AuTe2I (Pmma); SCAN (remark: doubtful); electronic DOS in a window of about ±0.2 eV centered on the Fermi energy 0.090 states/eV per atom
CsCl-type lithium auride; MACE-MPA-0 (machine-learned potential); mean atomic volume 15.4 Å^3/atom
B2NP (P-6m2); GFN1-xTB (tight binding) (remark: doubtful: it relaxed to a cell whose proportions differ from the given one's by over 8%); mean atomic volume 11.7 Å^3/atom
Pd4Se3S5 (R3), biaxial ε∥ = +3%, (10-10) plane; PET-OMat-S (machine-learned potential); ΔE vs. the undeformed cell 8.787 meV/atom; average in-plane stress (tensile positive) 2.711 GPa
Hf2ZrSnO8 (R3m); MACE-MPA-0 (machine-learned potential); mean atomic volume 11.1 Å^3/atom
cubic perovskite caesium lead bromide, under uniaxial strain of +2% in the [110] direction; CHGNet 0.3.0 (machine-learned potential); minimum optical phonon frequency ω_min at the Γ point (imaginary modes negative) -27.84 cm^-1
SiO2 (silicon(IV) oxide) (Ima2); PET-OMat-S (machine-learned potential); mean atomic volume 18.4 Å^3/atom; vs experimental value: SiO2 (P3221): volume = 12.56 Å³/atom (diffraction)
InV2C (P6_3/mmc), biaxially strained by +3% in the (0001) plane, cell otherwise fixed; r²SCAN; electronic DOS in a window of about ±0.2 eV centered on the Fermi energy 0.799 states/eV per atom; average in-plane stress (tensile positive) 8.060 GPa
SnCdLi2S4 (I-42m); PBEsol+D3; mean atomic volume 21.7 Å^3/atom; vs experimental value: SnCdLi2S4 (Pmn21): volume = 22.48 Å³/atom (296 K, diffraction)
InScN2 (I4_1/amd); PBEsol; ρ_calc 6.538 g/cm3; mean nearest-neighbour (NN) spacing 2.231 angstrom
delafossite CuAlO2 (R-3m); GW (G0W0 from PBE); calculated lowest direct band-gap energy E_dir 3.061 eV
LaYO3 (lanthanum yttriate) (P3m1); GW (G0W0 from PBE); calculated band gap 5.91 eV
In3AlP4 (P-43m), constrained to the AlIn3As4 lattice; PBE; hole effective mass (harmonic mean over directions) 0.089 m_0
In2MnTiTe4 (I-42m); PBEsol; mean atomic volume 28.8 Å^3/atom
NbWSe2Te2 (P-6m2); r2SCAN+D3(BJ); formation energy per atom -0.49 eV per atom
Hg3Zn3OTe5 (P3m1); r²SCAN; calculated band gap 0.00 eV
GaTi6As (P-6m2); LDA (remark: doubtful: it includes the strain energy of another functional's geometry); formation energy per atom -0.47 eV per atom
cubic sodium metatantalate (Pm-3m), at 4 gigapascals; HSE06@PBE; calculated band gap 4.18 eV; vs experimental value: NaTaO3 (orthorhombic, Pnma) at ambient pressure: band gap = 4.1 eV (direct)
CoFe3B4 (C222_1); PET-OMat-S (machine-learned potential); formation energy per atom -0.36 eV per atom
Mn4MgO8 (R-3m), moments aligned ferromagnetically; r²SCAN (remark: doubtful: it includes the strain energy of another functional's geometry); formation energy per atom -2.10 eV per atom
LiNO3 (R-3c), +0.5% uniaxial strain along [11-20]; PBEsol+D3(BJ); ΔE vs. the undeformed cell 0.076 meV/atom; uniaxial stress σ (positive in tension) 0.543 GPa
SiGe (I-4m2); HSE06@PBE; calculated lowest direct band-gap energy E_dir 1.141 eV
Cu4Fe10MnGe5 (R-3m); PBE; formation energy per atom 0.05 eV per atom
HMnO2 (Pmn21); r²SCAN (remark: not the ground state); ρ_calc 4.298 g/cm3; mean nearest-neighbour (NN) spacing 1.382 angstrom; lattice parameter a 2.884 angstrom; b-axis lattice constant 4.470 angstrom; cell parameter along the c axis 5.271 angstrom; average of the 6 shortest interatomic distances from the Mn site 2.051 angstrom; vs experimental value: HMnO2 (phase not stated): density = 4.3 g/cm³
Pd6FeMn (P4/mmm), constrained to the MnFeNi6 lattice; WC; electronic DOS in a window of about ±0.2 eV centered on the Fermi energy 0.663 states/eV per atom; spin polarization near the Fermi level -0.30 %; maximum site-projected spin moment 3.369 μB
GaP (gallium monophosphide) (R-3m), at 12 gigapascals; PBE; electron band mass 0.27 m_0; vs experimental value: GaP (F-43m): electron mass = 0.25 m_e (n-type, cyclotron mass, B along [100], pulsed-field cyclotron resonance)
ZnSnO3 (zinc tin trioxide) (C2/m), under uniaxial strain of +2.4% in the [010] direction; PBEsol; first-shell O bond distance (max.) 2.223 angstrom; mean ε_trans -0.765 %
Hg4SSe2Te (Amm2); PET-OMAD-S (machine-learned potential); mean atomic volume 29.4 Å^3/atom
rutile tin(IV) oxide, uniaxial [100] strain of +1.5%, laterally clamped; PBEsol; uniaxial stress σ (positive in tension) 3.394 GPa
VNbCrN3 (P-62c); PBEsol; net magnetization 0.21 Bohr magnetons per atom
HgZn3SeTe3 (R3m); Stillinger-Weber (force field); mean atomic volume 28.1 Å^3/atom
InAgAsCl (P3m1); GW (G0W0 from PBE); calculated band gap 0.87 eV